First-principles data

Crystal  Space group  Case  Theory  Average volume per atom [Å³ per atom]  measured
C6H4S4  P2_1/c, No. 14  -  PET-MAD-S 1.6+D3(BJ) (machine-learned potential)  13  volume = 13.96 Å³/atom (150 K, diffraction)
C49 ZrSi2  -  -  PET-MAD-S 1.6 (machine-learned potential)  17  volume = 16.79 Å³/atom (diffraction)
La2SeH4  R-3m, No. 166  -  DFT-PBEsol  15  -
Hg3Cd2S5  R3m  -  Stillinger-Weber (force field)  25  -
COTe  R3m, No. 160  -  vdW-DF3-opt1  26  -
InGaSTe  Ima2  at 6 GPa  PET-OMat-S (machine-learned potential)  24  -
PtNi2CuAl4  P4mm, No. 99  -  MACE-MPA-0 (machine-learned potential)  13  -
BaSrCa4P2Sb2  I4mm  -  DFT-HSE06  37  -
Ca2RuRhO6  C2/m, No. 12  -  DFT-r2SCAN  11  -
InAl2B2As5  P1, No. 1  ordered P1 structure with 50% unlike-atom pairs  DFT-PBEsol  20  -
Ag3PS4  I-42m  -  SCAN+rVV10  21  Ag3PS4 (Pmn21): volume = 21.32 Å³/atom (diffraction)
Mn5Al3  I4/mcm, No. 140  -  DFT-PBEsol  13  -
AuInOSe  P4mm, No. 99  -  DFT-PBEsol  18  -
In2Ga5N7  R3m, No. 160  -  MACE-MPA-0 (machine-learned potential)  13  -
NiO2  P6_3mc, No. 186  -  r²SCAN+rVV10  10  -
ZnAl2SnN4  P1, No. 1  -  DFT-HSE06  12  -